Calculated properties

At the GGA-PBEsol level, Al2B3As3Sb2 (Imm2) (at 8 GPa) shows an average volume per atom of 17.3 Å³/atom.

At the TM level, trigonal InAl5AsSb5 (P3m1) (+1.5% biaxial strain in the (11-20) plane) shows an average volume per atom of 29.4 Å³/atom.

According to r2SCAN+SOC, tetragonal SrPtGe3 (I4mm) (+1.2% uniaxial strain along [001]) has an average volume per atom of 20.6 Å³/atom.

At the GGA-PBEsol level, orthorhombic InBiO4 (Cmmm) shows an average volume per atom of 13.5 Å³/atom.

According to r2SCAN+D3(BJ), TiNBr (R-3m) (-3% uniaxial strain along [11-20]) has an average volume per atom of 15.9 Å³/atom. Measurements on unstrained TiNBr (Pmmn) find a volume of 18.26 Å³/atom (diffraction).

According to r2SCAN meta-GGA, rhombohedral Sr2RuGa (R3m) (-1.5% biaxial strain in the (0001) plane) has an average volume per atom of 32.3 Å³/atom.

According to r2SCAN meta-GGA, orthorhombic Ti3Nb (Amm2) has an average volume per atom of 17.4 Å³/atom.

At the HSE12s level, cubic Sc6TaNbO2 (Fm-3m) shows an average volume per atom of 17.4 Å³/atom.